Simulation summary

When AlF3 (R-3c) is measured, the bulk modulus is 53.06 GPa (powder, 295 K, diamond-anvil X-ray diffraction).
Q: What does r²SCAN give for α-aluminium fluoride?
A: The bulk modulus is 47 GPa.

Task: estimate the r²SCAN result for lanthanum thorium antimonide (La₄ThSb₅) [I4/m, No. 87].
Answer: shear modulus 35 GPa and Young's modulus 87 GPa

Task: estimate the r²SCAN result for intermetallic Zr₂NiAl₃ (21-31) [R-3m, No. 166].
Answer: work function 3.9 eV

Task: estimate the r²SCAN+rVV10 result for the (21-34) surface of Ca3UO6 [R-3].
Answer: surface energy 1.2 J/m²

Q: What does HSE06, of the electrons alone, at long wavelengths give for barium tin oxide (BaSnO₂) [P2₁/c, No. 14]?
A: The birefringence is 0.100 and the refractive index is 2.193.

Task: estimate the HSE result for Cu₂BeGeTe₄ [I-42m, No. 121] (temperature: 300) (remark: k-mesh untested).
Answer: lattice thermal conductivity in its best direction at 300 K by the Boltzmann equation in HSE06 12.74 W/(m K), mean lattice thermal conductivity with one isotope of each element at 300 K by the Boltzmann equation in HSE06 11.86 W/(m K), lattice thermal conductivity along a at 300 K by the Boltzmann equation in HSE06 12.74 W/(m K), lattice thermal conductivity along b at 300 K by the Boltzmann equation in HSE06 12.74 W/(m K) and lattice thermal conductivity along c at 300 K by the Boltzmann equation in HSE06 9.11 W/(m K)

Task: estimate the r²SCAN with the gap of HSE06, with independent particles result for Sr2Ga2TaSbO10 [P-1].
Answer: film's extinction coefficient k at 193 nm 0.40 and film's refractive index n at 193 nm 2.52

Task: estimate the perturbation theory (r²SCAN) result for mercury beryllium selenide (HgBeSe₂) [I-42d, No. 122].
Answer: electronic permittivity, as AMSET was given it 7.9

Task: estimate the the Boltzmann equation for a metal (r²SCAN, scaled by Ziman's formula, with PBEsol's spin-orbit correction) result for intermetallic TiTa₂Mo [F-43m, No. 216] (spin-orbit: if heavy).
Answer: phonon-limited resistivity at 77 K by Ziman's formula 5.07 μΩ cm

Task: estimate the Boltzmann equation in r²SCAN result for magnesium titanium oxide (Mg₃Ti₂O₇) [Cmc2₁, No. 36].
Answer: share of the lattice thermal conductivity that is tunnelling between modes at 300 K by the Boltzmann equation in r2SCAN 27.64 %, ratio of the best direction's lattice thermal conductivity to the worst's at 300 K by the Boltzmann equation in r2SCAN 1.11, lattice thermal conductivity in r2SCAN at 300 K in the worst direction 3.66 W/(m K), mean width of the phonons, as a share of their frequency, at 300 K by the Boltzmann equation in r2SCAN 3.18 % and mean lattice thermal conductivity at 300 K by the Boltzmann equation in r2SCAN 3.82 W/(m K)

Task: estimate the r²SCAN result for tantalum nickel phosphide (TaNi₄P₂) [P4₂/mnm, No. 136].
Answer: width of the hyperbolic range of photon energy 0.00 eV, chroma C* 4, lightness L* 74, redness a* 1, yellowness b* 3.7 and least plasma energy over polarisations 2.72 eV

Task: estimate the DD-r²SCANH with spin-orbit coupling result for Al₄GeO₇ [Pmn2₁, No. 31].
Answer: excess of the least direct gap over the band gap by DD-r2SCANH 0.30 eV

Q: What does r²SCAN+U give for MgCrTi(PO₄)₃ [R3c, No. 161]?
A: The formation energy is -2.7 eV per atom.

Task: estimate the r²SCAN result for Cu₂GeTe₃ (copper germanium telluride) [Imm2, No. 44].
Answer: magnetic moment 0.0 μB per atom

Task: estimate the r²SCAN result for rhombohedral lanthanum gallate [R-3c, No. 167].
Answer: lattice thermal conductivity in its best direction at 300 K by the Boltzmann equation in r2SCAN 3.96 W/(m K)

In experiments on GaTe (C2/m), the volume is 29.94 Å³/atom (diffraction).
Task: estimate the r²SCAN+rVV10 result for m-gallium(II) telluride.
Answer: volume 30 Å³ per atom

Task: estimate the r²SCAN result for scandium vanadium rhodium boride (Sc₂VRh₅B₂) [P4/mbm, No. 127].
Answer: largest atomic moment 1.28 μB, magnetisation 0.00 T, size of the spin polarisation at Fermi level 0.00 % and lead of parallel spins over the best other order -13 meV per magnetic atom

Task: estimate the r²SCAN result for scandium tantalum nitride (Sc₄TaN₅) [I4/m, No. 87].
Answer: bulk modulus 242 GPa

Task: estimate the the Boltzmann equation for a metal (on r²SCAN's electron-phonon coupling, with PBEsol's spin-orbit correction) result for intermetallic ZrW₇ [Im-3m, No. 229].
Answer: mean free path of electrons at 300 K in r2SCAN, with any correction for spin-orbit coupling 21.9 nm, phonon-limited resistivity at 300 K 5.69 μΩ cm, resistivity at 300 K of a square wire 8 nm wide in r2SCAN, with any correction for spin-orbit coupling 23.4 μΩ cm, Drude lifetime of the electrons at 300 K in r2SCAN, with any correction for spin-orbit coupling 22.7 fs, ratio of the highest to the lowest resistivity by direction in r2SCAN, with any correction for spin-orbit coupling 1.00 and phonon-limited resistivity at 300 K along the best direction in r2SCAN, with any correction for spin-orbit coupling 5.69 μΩ cm

In experiments on Ca2CuO3 (Immm), the band gap is 1.7 eV (electron spectroscopy).
Q: What does r²SCAN give for Ca₂CuO₃ (dicalcium cuprate) [Immm, No. 71]?
A: The calculated band gap is 1.1 eV.

Q: What does r²SCAN, from the optical spectrum give for bismuth nickel oxide (BiNi₂O₄) [Fd-3m, No. 227]?
A: The plasma energy of the free electrons is 1.16 eV.

Q: What does r²SCAN give for SrPd2Sb2 [P4/nmm]?
A: The formation energy is -0.8 eV per atom.

Task: estimate the r²SCAN+rVV10 result for intermetallic Ca₅Al₂Bi₆ (100) [Pbam, No. 55].
Answer: surface energy 0.7 J/m²

Q: What does r²SCAN give for intermetallic MgZrAg [P4/nmm, No. 129]?
A: The formation energy is -0.1 eV per atom.

Task: estimate the r²SCAN result for ZnAlPS [R3m].
Answer: density 3.22 g/cm³, energy above competing phases -8 meV/atom and cohesive energy 3.72 eV/atom

Q: What does Boltzmann equation in r²SCAN+U give for praseodymium manganese titanium oxide (Pr₂MnTiO₆) [P2₁/c, No. 14]?
A: The share of the lattice thermal conductivity that is tunnelling between modes at 300 K by the Boltzmann equation in r2SCAN+U is 11.00 % and the mean width of the phonons, as a share of their frequency, in r2SCAN+U at 300 K is 3.2 %.

Q: What does r²SCAN give for intermetallic Sr₂Pd₃In [R-3m, No. 166]?
A: The root-mean-square Fermi velocity is 5.63 10⁵ m/s, the plasma frequency along a is 3.69 eV, the plasma frequency along b is 3.69 eV and the plasma frequency along c is 4.47 eV.

Q: What does r²SCAN give for the (010) surface of HfZrO [P21/c]?
A: The work function is 4.1 eV.

Task: estimate the r²SCAN+rVV10 result for intermetallic Li₃YIn₄ [R-3m, No. 166].
Answer: width of the hyperbolic range of photon energy 0.00 eV, chroma C* 5, lightness L* 86, redness a* -2, yellowness b* 4 and least plasma energy over polarisations 4.51 eV

Q: What does r²SCAN+rVV10 give for Ag3PSe4 [Pmn21]?
A: The calculated band gap is 0.8 eV.

Task: estimate the Boltzmann equation in r²SCAN, with O's mass set to 160 result for ScAlCO [P6₃mc, No. 186] (temperature: 300, mass of: O, mass: 160.0).
Answer: share of the lattice thermal conductivity that is tunnelling between modes at 300 K by the Boltzmann equation in r2SCAN, with one element's mass changed 0.78 %, share of the heat-carrying phonons' scattering that is by four-phonon collisions at 300 K by the Boltzmann equation in r2SCAN, with one element's mass changed 3.0 %, free path beyond which half of the heat is carried at 300 K by the Boltzmann equation in r2SCAN, with one element's mass changed 106.9 nm, lattice thermal conductivity along a at 300 K by the Boltzmann equation in r2SCAN, with one element's mass changed 15.78 W/(m K), lattice thermal conductivity along b at 300 K by the Boltzmann equation in r2SCAN, with one element's mass changed 15.78 W/(m K) and lattice thermal conductivity along c at 300 K by the Boltzmann equation in r2SCAN, with one element's mass changed 16.35 W/(m K)

Task: estimate the an optimally tuned hybrid (PBE-based, with a spin-orbit correction) result for yttrium zirconium oxide (Y₂ZrO₅) [Pnma, No. 62].
Answer: calculated excess of the least direct gap over the band gap, by the optimally tuned hybrid 0.00 eV